In the lab, Si0.5Ge0.5 (alloy, amorphous) shows an optical gap of 1.45 eV (film, hydrogenated a-Si,Ge:H, about 50 at.% Ge, glow discharge, Tauc plot). At the HSE06@PBE level, SiGe [Pm] (+2% biaxial strain in the (001) plane, other dimensions held) shows a theoretical band gap of 0.7 eV.

At the PBEsol level, ordered AlAs$_{0.5}$Sb$_{0.5}$ [R3m, No. 160] shows a theoretical band gap of 0.4 eV.

At the GFN1-xTB (tight binding) level, ordered Sn$_{0.4}$Ge$_{0.2}$Si$_{0.4}$ [Imm2, No. 44] (+1.2% uniaxial strain along [100]) shows an energy relative to the unstrained cell of 0.822 meV/atom and a uniaxial stress, positive in tension of 0.790 GPa.

At the PBE level, a free-standing 2D crystal of ordered SnS$_{1.8}$Se$_{0.2}$ (+2% biaxial strain in its plane) (remark: doubtful) shows a mean electron effective mass of 0.38 m_e.

According to PBE+D3(BJ), ordered Zr$_{0.75}$Ti$_{0.25}$SSe [P3m1, No. 156] has a volume of 22 Å³/atom.

At the PET-OMat-S (machine-learned potential) level, BaEuNi$_{4}$P$_{4}$ [C2/m, No. 12] (+2.4% biaxial strain in the (100) plane) shows a volume of 17 Å³/atom.

At the PET-OMat-S (machine-learned potential) level, Ga$_{3}$Al$_{2}$InN$_{6}$ [P31m, No. 157] shows a volume of 12 Å³/atom.

According to PBE, Li$_{2}$PtIn [F$\bar{4}$3m, No. 216] has a density of states within about 0.2 eV of the Fermi level of 0.363 states/eV per atom, a mean Fermi velocity of 8.591 10⁵ m/s, a shear modulus (Hill average) of 21.15 GPa, a Young's modulus (Hill average) of 57.83 GPa, an elastic constant C11 of 81.60 GPa and an elastic constant C12 of 67.94 GPa.

At the r2SCAN level, SnSi4C5 [I-4m2] (+3.38% shear strain between [110] and [001]) (remark: doubtful) shows a hole mass (harmonic mean over directions) of 0.619 m_e.

According to PBEsol, Mg$_{2}$BiTaN$_{4}$ [I$\bar{4}$m2, No. 119] has a theoretical band gap of 0.0 eV.

At the rigid-ion Morse (force field) level, Zn$_{2}$Sc$_{2}$O$_{5}$ [P6$_{3}$/mmc, No. 194] shows a volume of 12 Å³/atom.

In experiments on unstrained LaZn (B2, Pm-3m), the band gap is 0 eV (a metal, no gap). At the r2SCAN level, CsCl-type LaZn [Pm-3m] (-3% biaxial strain in the (111) plane) shows a theoretical band gap of 0.0 eV.

According to PBE, ordered LiZn$_{0.5}$Cd$_{0.5}$P [P$\bar{4}$m2, No. 115] has a lattice constant a of 4.200 Å, a lattice constant c of 5.948 Å, a density of 4.014 g/cm³, a mean distance to the nearest neighbour of 2.554 Å, a shortest distance from Zn to its first shell of neighbours of 2.512 Å and a longest distance from Zn to its first shell of neighbours of 2.512 Å.

According to rev-vdW-DF2, ordered Ge$_{0.5}$Sn$_{0.5}$MoTe$_{3}$ [R3, No. 146] (-1% biaxial strain in the (0001) plane) has a net magnetic moment of 0.4 μB/atom.

As measured, Nb3Sn (Pm-3n) has a volume of 18.33 Å³/atom (diffraction). At the MS2 level, niobium-three-tin [Pm$\bar{3}$m, No. 221] shows a volume of 19 Å³/atom.

At the PBEsol level, FePt$_{2}$Ni [Pmmm, No. 47] (-2.4% uniaxial strain along [001]) shows a density of states within about 0.2 eV of the Fermi level of 1.093 states/eV per atom, a mean Fermi velocity of 3.140 10⁵ m/s, a spin polarisation near the Fermi level of -26.90 %, a largest spin moment on one atom of 2.897 μB, an energy relative to the unstrained cell of 8.066 meV/atom and a uniaxial stress, positive in tension of -8.498 GPa.